Simulation summary

[r2SCAN+SOC] HfNbTi2C4 (Cmmm): average volume per atom = 11 A^3/atom
[HSE06] Sn5GeSi4C2 (Cm), under biaxial strain of +1% in the (001) plane: average volume per atom = 22 A^3/atom
[LAK] RhTi2 (I4/mmm): average volume per atom = 16 A^3/atom
[r²SCAN] Hg4CdMg2S7 (R3m): average volume per atom = 25 A^3/atom
[r2SCAN+D3(BJ)-ATM] AuNa4HCl2 (P2/m): average volume per atom = 22 A^3/atom
[PBEsol] AuLi2I (Fm-3m): average volume per atom = 21 A^3/atom
[PBEsol] PbGe8Si3 (P3m1): average volume per atom = 23 A^3/atom
[MS-B86bl] GaAg2Ba (R-3m): average volume per atom = 27 A^3/atom
[MACE-MPA-0 (machine-learned potential)] chalcostibite CuSbS2 (Pnma), under uniaxial strain of -1.6% in the [010] direction: average volume per atom = 21 A^3/atom; vs observed: unstrained CuSbS2 (Pnma): volume = 20.70 Å³/atom (diffraction)
[r²SCAN] InBiO2 (R-3m): average volume per atom = 17 A^3/atom
[mBEEF] rhombohedral double perovskite BiBa2SbO6: average volume per atom = 16 A^3/atom; vs observed: volume = 15.66 Å³/atom (diffraction)
[r²SCAN] In5P3As2 (I-4m2): average volume per atom = 27 A^3/atom
[HSE06] PtCoW (Imm2), under uniaxial strain of +1% in the [010] direction: average volume per atom = 14 A^3/atom
[HISS] InGa3P3As (R3m): average volume per atom = 22 A^3/atom
[PBEsol] PdSrH2 (R-3m): average volume per atom = 17 A^3/atom
[r2SCAN+SOC] In3AgLa2 (P3m1), under an applied pressure of 1.5 GPa: average volume per atom = 27 A^3/atom